Computed values

- CaPt2Al (P4/mmm): r2SCAN D(E) averaged from about 0.2 eV below to about 0.2 eV above E_F 0.377 states/eV per atom, Hill shear modulus 49.29 GPa, Young's modulus E in the Hill approximation 130.8 GPa, elastic constant C11 155.6 GPa, elastic constant C12 96.97 GPa, elastic constant C13 106.6 GPa
- Sn3Mn3Se2Te4 (P3m1): SevenNet-0 (machine-learned potential) (remark: doubtful: it relaxed to a cell whose proportions differ from the given one's by over 8%) formation energy per atom -0.20 eV atom⁻¹
- ilmenite-type MgO₃Si, +3% biaxial strain in the (11-20) plane: B3LYP calculated min. direct gap 8.008 eV, 50th-percentile optical transition energy 15.40 eV [observed: unstrained MgO3Si (enstatite, Pbca): band gap = 8.8 eV (300 K, normal-incidence specular reflectance)]
- Se₃Sn₄Ta₄Te (#107): rVV10 lowest zone-centre optic mode frequency (negative when imaginary) 47.20 cm^-1
- Mo₂ReS₄Se₂ (#8), +1.5% biaxial strain in the (001) plane: r2SCAN+D3(BJ) maximum distance from Se to its first-shell neighbors 2.534 Å, perpendicular strain ε_⊥ along the (001) normal -0.604 %
- AuBi₂CuO₂S₂ (#115): N12-SX onset of the high-absorption region (α ≥ 10/μm) 2.086 eV, reflectivity at 589 nm 35.48 %, optical constant n at 589 nm 3.874, extinction coefficient κ (λ = 589 nm) 0.509, optical constant n at 193 nm 2.498, extinction coefficient κ (λ = 193 nm) 2.148
- As₃AuO₈ (#12): MACE-MPA-0 (machine-learned potential) formation energy per atom -1.04 eV atom⁻¹
- C₆H₉BF₃NO (#14): HSE06+D3(BJ) atomic volume 9.2 A^3/atom [observed: volume = 9.22 Å³/atom (98 K, diffraction)]
- Hf-Ni-Ag compound Hf₈NiAg₃ (#123): PET-OMat-S (machine-learned potential) atomic volume 20.0 A^3/atom
- lanthanum aluminum selenide (LaAlSe₂) (#8), at 1.5 GPa: HSE06 (remark: doubtful) calculated min. direct gap 1.041 eV
- titanium tin platinum selenide (TiSnPtSe₆) (#156), -1% uniaxial strain along [1-100]: rev-vdW-DF2 atomic volume 23.0 A^3/atom
- Pt-Ni-In compound PtNi₂In (#119): LDA (remark: doubtful: it includes the strain energy of another functional's geometry) formation energy per atom -0.19 eV atom⁻¹
- W-Mo-Co-Al compound WMoCo₈Al₂ (#156): PBEsol lowest zone-centre optic mode frequency (negative when imaginary) 57.66 cm^-1
- Fr-Cu-Ag-Bi compound Fr₃CuAg₂Bi₂ (#12): DSH calculated band gap 1.43 eV
- cesium thallium indium chloride (CsTlIn₂Cl₄) (#10), on the lattice of RbTlIn2Cl4: r2SCAN (remark: doubtful) effective mass of electrons 0.44 m₀
- C₃H₁₂GaN (#160): LDA+SOC calculated band gap 5.12 eV
- magnesium tin sulfide (MgSn₄S₅) (#87): SOGGA calculated band gap 0.26 eV
- Cu2HgZrS2Te2 (C2): HSE06 calculated band gap 1.00 eV
- CuCd2GaTe4 (Pmn21): r2SCAN ρ_calc 5.786 g/cm3, average nearest-neighbor distance ⟨d_NN⟩ 2.658 Å, lattice parameter a 8.818 Å, lattice parameter b 7.729 Å, c 7.315 Å, avg. NN distance at the Te site (4 neighbors) 2.729 Å
- Pb₅S₃SnTe₃ (#156), +2.4% uniaxial strain along [0001]: r2SCAN calculated band gap 0.60 eV
- calcium ruthenium oxide (CaRuO₄) (#141), -3% biaxial strain in the (001) plane, other dimensions held: r2SCAN total magnetic moment per atom 0.00 μ_B/atom
- AsCd₂Sb₃Sn₂ (#5), -0.75% biaxial strain in the (100) plane: PET-MAD-S 1.6 (machine-learned potential) atomic volume 32.9 A^3/atom
- Pt-In compound Pt₃In (#139), +2.4% uniaxial strain along [110]: r2SCAN+D3(BJ)-ATM+SOC D(E) averaged from about 0.2 eV below to about 0.2 eV above E_F 0.766 states/eV per atom, Fermi velocity averaged over the Fermi surface 3.165 10⁵ m/s
- Co-Ru-Sn compound CoRu₅Sn₆ (#12), +1.2% biaxial strain in the (001) plane: r2SCAN total magnetic moment per atom 0.40 μ_B/atom
- In-Cu-Sn-Bi compound InCu₂SnBi (#12): MACE-MPA-0 (machine-learned potential) incompressibility 44 GPa
- silver nickel fluoride (AgNiF₄) (#14), spins parallel: PBEsol total magnetic moment per atom 0.19 μ_B/atom
- Mo₂S₇TeW₂ (#156): rev-vdW-DF2 effective mass of electrons 0.45 m₀
- Cl₄H₂Si₂ (#14): DD-r2SCANH calculated band gap 7.69 eV
- AgAlO2 (P63/mmc), +3.6% shear strain between [11-20] and [1-100]: HSE06 calculated band gap 2.87 eV [observed: unstrained AgAlO2 (Pna21): band gap = 2.8 eV (powder)]
- Ag₂O₃Si (#19), -0.8% uniaxial strain along [010]: r2SCAN atomic volume 13.4 A^3/atom [observed: unstrained Ag2O3Si (P212121): volume = 13.35 Å³/atom (diffraction)]
- C4H4TlI3N2 (P-1): HSE06+D3(BJ) calculated band gap 2.83 eV
- KNa2Au3AsP (Cm), Cm order: PBEsol ρ_calc 7.054 g/cm3, average nearest-neighbor distance ⟨d_NN⟩ 2.705 Å, lattice parameter a 9.997 Å, lattice parameter b 17.30 Å, c 7.200 Å, conventional unit cell angle β 117.5 degrees